Calculated properties

Within r²SCAN, CoSi(011) surface (space group P21/c, #14) (treated as non-magnetic) is found to have a surface energy of 2.11 J/m².

Within r²SCAN+U, ZnW2O6 (space group Pmn21, #31) is found to have a maximum atomic magnetic moment μ_max of 0.41 μB, a magnetization of 0.00 T and an E(lowest non-FM order) − E(FM) of -35 meV per magnetic atom.

Within r²SCAN, V3BC2 (space group Pmma, #51) is found to have a ρ of 5.67 g/cm³, an energy above the lowest-energy combination of other phases of 38 meV atom⁻¹, an atomisation energy per atom of 6.56 eV/atom and a density of states at the Fermi level of 0.47 per eV per atom.

Gd2UO6 (space group Immm) was studied in HSE, where its theoretical minimum direct energy gap equals 3.12 eV.

Within GGA-PBEsol, Ti5Co2ZnC5 (space group P4/mmm, #123) (remark: the magnetic order is undecided) is found to have a magnetization M of 0.15 μB/atom.

Mn2CrSbS6 (space group I212121, #24) was studied in r²SCAN+rVV10, where its ρ equals 3.87 g/cm³, its atomisation energy per atom equals 3.95 eV/atom and its density of states at the Fermi level equals 0.193 per eV per atom.

Within r²SCAN+rVV10, Rb7TlGe7SiTe12 (space group R3) is found to have a volume per atom of 35.9 A^3/atom.

Hg2OS (space group P3, #143) was studied in r²SCAN+rVV10, where its ρ equals 8.20 g/cm³ and its atomisation energy per atom equals 2.28 eV/atom.

Within r²SCAN+rVV10, GaAlTeSe2(010) surface (space group Cc, #9) is found to have an ionization potential (IP) of 5.15 eV.

Within r²SCAN, Sr5VSb4 (space group P1) is found to have a volume per atom of 34.0 A^3/atom.

Within r²SCAN+rVV10, Ga3S4 (space group Imm2, #44) is found to have an E_f of -0.73 eV/atom.

In the lab, Ca2Si (Pnma) shows a formation enthalpy of -168 kJ/mol (powder, 298 K, Knudsen effusion mass spectrometry and microbalance). antifluorite Ca2Si was studied in LAK, where its E_f equals -0.48 eV/atom.

MgBe3TiB3P3O18 (space group P-6c2, #188) was studied in HSE, where its E_f equals -2.62 eV/atom.

SrAgAl (space group Cmcm, #63) was studied in r²SCAN, where its E_f equals -0.25 eV/atom.

CuHgF7 (space group P-1, #2) was studied in HSE, where its theoretical band gap equals 1.67 eV.

Within r²SCAN+rVV10, HgNbSe3 (space group P1, #1) is found to have a volume per atom of 25.5 A^3/atom.

Within r²SCAN+rVV10, BiSbS3 (space group R3m) is found to have a vacuum level offset ΔE_vac between the two sides of an isolated layer of 0.11 eV.

Within r²SCAN, Ta3Mo4C3 (space group I4/mmm, #139) (treated as non-magnetic) is found to have an E_f of -0.43 eV/atom.

Pb2ScOsO6(11-2) surface (space group C2/m, #12) was studied in r²SCAN, where its surface energy equals 1.06 J/m².

Ag2SeO4 (space group Fddd, #70) was studied in HSE, where its theoretical minimum direct energy gap equals 2.52 eV, its ρ equals 5.56 g/cm³ and its energy above the lowest-energy combination of other phases equals -67 meV atom⁻¹.

Within r²SCAN, MnFeB (space group P4/mbm, #127) is found to have a volume per atom of 9.6 A^3/atom.

Within r²SCAN, La2Ga3Ge (space group P-6m2) is found to have a volume per atom of 23.6 A^3/atom.

Within r²SCAN, Ca2Y2MnFeZr2O12(010) surface (space group Cc, #9) is found to have a surface energy of 1.13 J/m².

Within r²SCAN+rVV10, (AsF3)(BF3) (space group P-1, #2) is found to have a volume per atom of 14.5 A^3/atom.